{"formula": "MgPd2Al", "sg": "Fm-3m, No. 225", "xc": "PET-OMAD-S (machine-learned potential)", "volume [Å³/atom]": 14.7}
{"formula": "GeBi2Se4", "sg": "R-3m, No. 166", "case": "1.5 GPa", "xc": "r²SCAN+rVV10", "volume [Å³/atom]": 26.1}
{"formula": "Ti3C", "sg": "R-3c", "xc": "PBEsol", "volume [Å³/atom]": 14.0}
{"formula": "TiAl5", "sg": "Amm2, No. 38", "xc": "HSE06", "volume [Å³/atom]": 16.1}
{"formula": "K2CuIrH6", "sg": "P-3m1, No. 164", "case": "under biaxial strain of +0.5% in the (0001) plane", "xc": "MACE-MPA-0+D3(BJ) (machine-learned potential)", "volume [Å³/atom]": 13.4}
{"formula": "Ca2GdO3", "sg": "P-3m1, No. 164", "xc": "PBEsol", "remark": "not the ground state", "volume [Å³/atom]": 13.7}
{"formula": "PdCuZn2", "sg": "Pmmn, No. 59", "xc": "optB86b-vdW", "volume [Å³/atom]": 13.5}
{"formula": "Ta3NbHf2C6", "sg": "P3m1", "xc": "HSE06", "volume [Å³/atom]": 11.4}
{"formula": "LaRhAs", "sg": "I41md", "xc": "SevenNet-l3i5 (machine-learned potential)", "volume [Å³/atom]": 22.3, "observed": "volume = 21.84 Å³/atom (diffraction)"}
{"formula": "Cs2CaMgP2", "sg": "P-4m2, No. 115", "xc": "r2SCAN", "volume [Å³/atom]": 31.9}
{"formula": "Mg6Hf2ZrIn3", "sg": "C2/m, No. 12", "case": "4 GPa", "xc": "r2SCAN", "volume [Å³/atom]": 20.1}
{"formula": "CuPtAl2", "sg": "Pmmm, No. 47", "xc": "mBEEF", "volume [Å³/atom]": 13.5}